Simulation summary

Calculations on WRuN (space group P4/nmm) with DFT (PBE) yield a density of states within about 0.4 eV of the Fermi level of 0.696 states/eV per atom.
With DFT-LDA, we obtain for In₂SbBi (space group P2₁/m) a computed band gap of 0.00 eV.
With MACE-MPA-0 (machine-learned potential), we obtain for the (110) surface of Li2PtSb (space group F-43m) (13.5 Å film) a surface energy of 0.62 J/m².
In experiments on ZrMn2 (P63/mmc), the formation enthalpy is -66.6 kJ/mol, or -0.2301 eV/atom (high-temperature drop calorimetry). Calculations on C14 ZrMn₂ (space group P6₃/mmc) with AM05 (remark: doubtful: it includes the strain energy of another functional's geometry) yield an energy of formation of -0.23 eV per atom.
With DFT (PBEsol), we obtain for In₂Al₅Ga₃Sb₁₀ (space group Pm) (remark: doubtful: the gap is so narrow that the bands may be inverted) a hole mass (harmonic mean over directions) of 0.090 m_e.
Calculations on MgZn₂Cd₃O₆ (space group Cm) with SevenNet-0 (machine-learned potential) yield a bulk modulus of 108 GPa.
Calculations on a RuIrO₄(100) slab (space group P-42₁m) (4.5 Å film) with r2SCAN meta-GGA yield a mean distance to the nearest neighbour of 1.909 Å, a distance between the film's outermost nuclei of 4.029 Å and a shortest distance between two atoms of 1.880 Å.
Calculations on a PtAgCu₂(110) slab (space group Pmm2) (6.6 Å film) with DFT (PBEsol) yield a computed band gap of 0.00 eV.